Computed values

Task: estimate the DFT (PBE) result for the (112̄0) surface plane of trigonal KTlBr₂ (potassium thallium bromide) (P3̄m1) (film 9.0 angstroms in thickness) (remark: doubtful: it includes the strain energy of another functional's geometry).
Answer: surface formation energy 0.20 J/m²

Task: estimate the DFT-LDA result for Br substituting for Se (site 1 of 2) in α-AuSe (C2/m) (1 in 12) (remark: doubtful: it includes the strain energy of another functional's geometry).
Answer: substitution energy E_sub 0.15 eV

Task: estimate the PBE+D3(BJ) result for a free-standing 2D crystal of monoclinic CdSn₅O₆ (cadmium tin oxide) (Pm) (layer count 2) (remark: doubtful).
Answer: VBM depth below vacuum 4.83 eV

Q: What does r2SCAN meta-GGA give for orthorhombic ordered W₀.₂Mo₀.₈C(010) surface (Amm2) (film 14.5 angstroms in thickness)?
A: The mean density of states in a window of roughly ±0.2 eV centred on E_F is 0.314 states/eV per atom.

Task: estimate the r2SCAN+rVV10 result for orthorhombic Al₉MoNbTaTi₄ (Pmmm) (remark: doubtful: it includes the strain energy of another functional's geometry).
Answer: ΔE_f -0.38 eV per atom

Task: estimate the DFT (PBEsol) result for a thin (112̄0)-oriented layer of CaMgSi (calcium magnesium silicide) (approximately 9 Å thick, indexed in the ordered unit cell, with Ag on the outermost Mg sites).
Answer: workfunction 3.58 eV

Q: What does PET-OMat-S (machine-learned potential) give for rhombohedral ordered PbS₀.₅Te₀.₅ (R3̄m)?
A: The V/N is 31.0 Å3/atom.

Task: estimate the PBE+D3(BJ) result for rhombohedral ZnCd₃TeSe₃ (R3m).
Answer: harmonic average of the effective mass of holes over crystal directions 0.154 m0

Task: estimate the WC result for a substitutional C impurity at the N site in willemite-II Si₃N₄ (12.5% C-doped) (remark: doubtful: the cells may be in different spin or electronic states, so their differences needn't come from the stated change).
Answer: total magnetization of the cell 0.000 μ_B and maximum local spin moment 0.000 μ_B

Q: What does r2SCAN meta-GGA give for a substitutional Ga impurity at the Si site in alpha-quartz SiO₂ (P3₂21) (1 in every 9 substituted)?
A: The calculated max. energy gap near E_F is 5.918 eV and the calculated energy separation between the highest filled and lowest empty states is 0.000 eV.
In experiments on undoped SiO2 (quartz, P3121), the band gap is 9.0 eV (approximate).

Q: What does vdW-DF give for tetragonal TlIn₃S₄ (thallium indium sulfide) (I4̄2m)?
A: The V/N is 29.3 Å3/atom.

Q: What does DFT (PBE) give for a neutral Al vacancy in Al3In (R-3m) (under -1.5% of biaxial strain in the (111) plane, 36-atom cell)?
A: The mean density of states in a window of roughly ±0.4 eV centred on E_F is 0.438 states/eV per atom.

Q: What does DFT (PBEsol) give for Ca substituting for La in LiLaSb2 (P4/nmm) (1 in 8)?
A: The substitution energy E_sub is 1.23 eV.

Task: estimate the HSE06 hybrid DFT result for a free-standing 2D crystal of monoclinic SnHfS₂Se₂ (Pm) (layer number N = 1) (remark: doubtful).
Answer: VBM depth below vacuum 6.33 eV

Task: estimate the r2SCAN meta-GGA result for a substitutional Ni impurity at the Cu site in tetragonal Cu₂CeSiGe (I4mm) (25% Ni-doped).
Answer: mean density of states in a window of roughly ±0.4 eV centred on E_F 1.086 states/eV per atom

Task: estimate the DFT (PBEsol) result for the (010) surface plane of monoclinic In₂GaAlP₄ (indium gallium aluminum phosphide) (Cm) (film 10.0 angstroms in thickness).
Answer: surface formation energy 0.79 J/m²

Q: What does DFT (PBEsol) give for a neutral C vacancy in YNi2B2C (I4/mmm) (30-atom cell)?
A: The mean density of states in a window of roughly ±0.4 eV centred on E_F is 0.408 states/eV per atom.

Q: What does HSE06 hybrid DFT give for a free-standing 2D crystal of monoclinic ordered SnS₁.₂₅Se₀.₇₅ (Pm) (layer number N = 1)?
A: The calculated band-gap energy is 1.69 eV.
Experiment gives bulk SnS1.25Se0.75 (alloy, P-3m1) an optical gap of 1.71 eV (300 K, piezoreflectance).

Task: estimate the rigid-ion Morse (force field) result for monoclinic SnGe₂O₆ (C2).
Answer: V/N 18.2 Å3/atom

Q: What does DFT (PBEsol) give for a neutral vacancy on the N sublattice (site 2 of 4) in α-Ge₃N₄ (in the germanium-rich limit, using a cell of 28 atoms) (remark: doubtful: it includes the strain energy of another functional's geometry)?
A: The formation enthalpy is 2.48 eV.

Q: What does DFT (PBEsol) give for the (0001) surface of hexagonal diamond Si (P63/mmc) (9.5 Å film, hydrogen-capped)?
A: The electron affinity χ is 3.58 eV.

Task: estimate the DFT (PBE) result for monoclinic Sn₂Ge₂SeTe₃(010) surface (Cm) (film 8.6 angstroms in thickness).
Answer: VBM depth below vacuum 4.61 eV

Q: What does DFT-LDA give for a neutral B-on-Fe antisite in calcite-type FeBO₃ (simulation box of 40 atoms)?
A: The total magnetization of the cell is 5 μ_B and the maximum local spin moment is 4.018 μ_B.

Q: What does PBEsol+D3(BJ) give for monoclinic In₂Al₃As₃Sb₂ (Cm)?
A: The V/N is 27.0 Å3/atom.